Computed values

* tetragonal Rh<sub>2</sub>CaGe<sub>2</sub>(1 0 0) surface [P4/nmm], film thickness 8.4 Å: DFT-HSE06 calculated energy gap 0.00 eV
* monoclinic AlNaP<sub>2</sub>Se<sub>6</sub> [C2], two-dimensional structure, 3L: r2SCAN+rVV10 calculated energy gap 2.41 eV
* RhPt2B [Pmmn], (100) surface, 8.3 Å film: DFT-r2SCAN calculated energy gap 0.00 eV
* orthorhombic GaNiY(0 1 0) surface [Pnma], film thickness 8.5 Å: HSE12 calculated energy gap 0.00 eV
* alpha-CV<sub>2</sub>(1 1 0) surface, film thickness 10.6 Å: DFT-PBEsol calculated energy gap 0.00 eV [measured: bulk VC0.5 (alloy, orthorhombic, Pbcn): band gap = 0 eV (a metal, no gap)]
* orthorhombic AgAuK<sub>2</sub>O<sub>4</sub>(0 1 0) surface [Amm2], film thickness 4.3 Å: DFT-HSE06 calculated energy gap 2.53 eV
* orthorhombic HgBa<sub>2</sub>Sb<sub>2</sub> [Cmc2<sub>1</sub>]: HSEsol calculated energy gap 0.49 eV
* trigonal HfTiCrN<sub>3</sub>(11-20) surface [P3m1], film thickness 7.7 Å: DFT-r2SCAN (remark: not the ground state) calculated energy gap 0.00 eV
* CoCu2Al, (11-20) film, about 8 Å thick: DFT-HSE06 calculated energy gap 0.00 eV
* monoclinic HfGeN<sub>2</sub>O [Cc]: HSE03 calculated energy gap 4.56 eV
* orthorhombic CuGeO<sub>3</sub>: HSE03 (remark: not the ground state) calculated energy gap 2.80 eV [measured: optical gap = 3.5 eV (roughly, at an unstated temperature, from the absorption edge)]
* IrPdSi2 [Pmc21]: BEEF-vdW calculated energy gap 0.00 eV
* monoclinic Ni<sub>2</sub>V<sub>2</sub>Ba<sub>2</sub>As<sub>3</sub>P [C2]: SOGGA calculated energy gap 0.00 eV
* monoclinic Ti<sub>2</sub>Ga<sub>2</sub>O<sub>7</sub> [P2<sub>1</sub>/c]: HSEsol calculated energy gap 5.16 eV
* orthorhombic CuLaGe<sub>2</sub> [Cmcm]: MVS calculated energy gap 0.00 eV
* orthorhombic In<sub>2</sub>RuMg(1 1 0) surface [Cmcm], film thickness 9.7 Å: DFT-r2SCAN calculated energy gap 0.00 eV